Computed values

[revPBE] AgZr3 [No. 221]: average volume per atom = 21.7 Å3/atom; vs measured: AgZr3 (P4/mmm): volume = 20.78 Å³/atom (diffraction)
[PBE+D3] As4O3S3 [No. 5]: average volume per atom = 21.2 Å3/atom
[r2SCAN] TaNbC [P3m1], +4.5% biaxial strain in the (10-10) plane: average volume per atom = 14.8 Å3/atom
[BLYP] TiFe2SrO6 [No. 155] (remark: not the ground state): average volume per atom = 11.8 Å3/atom
[PBEsol] LaScSi2O7 [No. 5]: average volume per atom = 12.7 Å3/atom
[PBE+D4] ZnHgTe2 [No. 115], -2.25% [110] uniaxial strain: average volume per atom = 31.8 Å3/atom
[PET-OMat-S (machine-learned potential)] SnC (tin carbide) [No. 186]: average volume per atom = 16.4 Å3/atom
[PET-OMat-S (machine-learned potential)] NbHfCN [No. 160]: average volume per atom = 11.6 Å3/atom
[LDA] WSSe [No. 156]: average volume per atom = 18.2 Å3/atom
[PBE+U] FeNa2S2O8 [No. 15]: average volume per atom = 12.8 Å3/atom
[vdW-DF-cx] WTeO6 [P4/mmm], at 3 GPa: average volume per atom = 13.5 Å3/atom
[PBEsol] FeRuTi2O6 [No. 146], -2.25% [11-20] uniaxial strain: average volume per atom = 9.5 Å3/atom